Q: What does G₀W₀@r2SCAN give for HfSi2O6 (C2/c)?
A: The calculated E_g,dir − E_g (G0W0, no excitonic effects) is 0.04 eV.

Task: estimate the hybrid DFT (HSE06) result for CdSb2 (P-3m1).
Answer: calculated energy gap 0.00 eV

As measured, AgAuF4 (I4/mcm) has a volume of 15.12 Å³/atom (diffraction).
Q: What does PBE0 give for silver tetrafluoroaurate (I4/mcm)?
A: The atomic volume is 15.8 Å^3/atom.

Q: What does r2SCAN+U give for Sr2GdMoO6 (P21/c)?
A: The atomic volume is 14.2 Å^3/atom.

Task: estimate the HSE06, on the structure from r2SCAN+U, of the electrons alone, at long wavelengths result for Ca3V2O7 (Cmc21).
Answer: optical anisotropy Δn 0.044 and real part of the refractive index 2.232

Task: estimate the RPBE result for Pd5B (P21/c) (face: (2 2 -1)) (remark: on (22−1)).
Answer: potential of zero charge (RPBE) 0.13 V and RPBE electric double-layer capacitance 15.8 μF/cm²

Q: What does DFT (r2SCAN) give for Sc3NiSi2 (Pnma)?
A: The modulus of rigidity is 57 GPa and the Young's modulus E is 143 GPa.

Task: estimate the derived from HSE06, and from the study of doping limits (r2SCAN, against HSE06's band edges) result for Sm2MgS4 (Fd-3m).
Answer: doping-limit window width 2.32 eV

Q: What does hybrid DFT (HSE06) give for La8Ti8Sb7AsO48 (P312)?
A: The net magnetization is 0.00 μ_B/atom.

Task: estimate the DFT (r2SCAN) result for the (11-3) face of La2Pd2Ge (C2/c).
Answer: WF 3.11 eV

Q: What does r2SCANh give for Cd2ZnSe3 (Imm2)?
A: The net magnetization is 0.00 μ_B/atom.

Task: estimate the r2SCAN+U result for Co16GeO3(CO3)15 (R32).
Answer: maximum local magnetic moment 2.65 Bohr magnetons, net magnetization 0.00 T and FM stabilisation energy against the most favourable competing order -8 meV per magnetic atom

Task: estimate the DFT (r2SCAN) result for the (-211) face of Fe4Ni3 (P-1).
Answer: surface energy 2.29 J/m2

Q: What does DFT (r2SCAN) give for the (21-30) surface of Ba3MgRu2O9 (P63/mmc)?
A: The surface energy is 1.14 J/m2.

Q: What does r2SCAN+rVV10 give for Ba8Sb4H2O (I4/mmm)?
A: The net magnetization is 0.00 μ_B/atom.

Q: What does r2SCAN+rVV10 give for Sc2TaN3 (Pnma) (remark: 94% if the elements aren't told apart)?
A: The area fraction of the dominant facet family in the Wulff shape is 58 %.

Q: What does DFT (r2SCAN) give for Sr3Ga2As4 (C2/c)?
A: The atomic volume is 27.1 Å^3/atom.

Q: What does DFT (r2SCAN) give for HfZr2Mn9 (P3m1)?
A: The ΔH_f is -0.10 eV atom⁻¹.

Task: estimate the r2SCAN+rVV10 result for Ba2CuO3 (Immm).
Answer: atomic volume 16.8 Å^3/atom

Q: What does DFT (PBEsol) give for the (010) face of Al5Ge (Cmmm)?
A: The surface energy is 0.89 J/m2.

Q: What does r2SCAN+U, at the ground state's structure give for double perovskite Sr2YSbO6?
A: The estimated depth of the Ce³⁺ 5d level below the conduction band edge is 0.04 eV.

Task: estimate the DFT (r2SCAN) result for the (100) face of Cu16Cd7BeSi8S32 (Cm).
Answer: surface energy 0.25 J/m2

Q: What does DFT (r2SCAN) give for LaYTe3 (Cmcm)?
A: The calculated energy gap is 0.37 eV.

Q: What does DFT (r2SCAN) give for the (130) face of Hf3GaN (Cmcm) (remark: on (130), next to Ga and Hf)?
A: The r2SCAN energy of H2 fragments coadsorbed on neighboring sites is -1.90 eV.